Computed values

Ga₃Al₃As₂Sb₄ (P3m1), (10-10) plane strained biaxially by -1.6% by r2SCAN => calculated band gap 0.00 eV
Li₂PtH₆ (Fm-3m), -1% uniaxial deformation along [110] by DD-RSH-CAM => calculated band gap 4.51 eV
SrCaZnP₂ (Cmc2₁) by HSE06 => calculated band gap 1.62 eV
Ti₂MnPt₂CuAl₂ (P-4m2) by HSEsol => calculated band gap 0.00 eV
Ti₂Sn₂S₇Se (P3m1), in the Hf₂Sn₂S₇Se lattice by LDA => calculated band gap 0.27 eV
MnGeBr₄ (C2/m) by HSE06 => calculated band gap 3.39 eV
CsSiH (P2₁/m) by WC => calculated band gap 0.32 eV
Mo₂NbSnS₈ (Amm2), -2.4% strain along [001], no Poisson relaxation by HSE12 => calculated band gap 0.00 eV
Ca₂SnN₂ (C2/m), in the Ca₂FeN₂ lattice by LDA => calculated band gap 0.00 eV
Sr₂ZnO₂Cl₂ (C2/m) by PBEsol+D3(BJ) => calculated band gap 3.72 eV; vs measured: Sr2ZnO2Cl2 (I4/mmm): band gap = 3.66 eV (powder, 295 K, diffuse reflectance)
Mg2CdAs2O8 (P-1), on the lattice of Mg2CuAs2O8 by HSE06 => calculated band gap 4.54 eV
ScPd₅Sb (P4/mmm) by HSE06 => calculated band gap 0.00 eV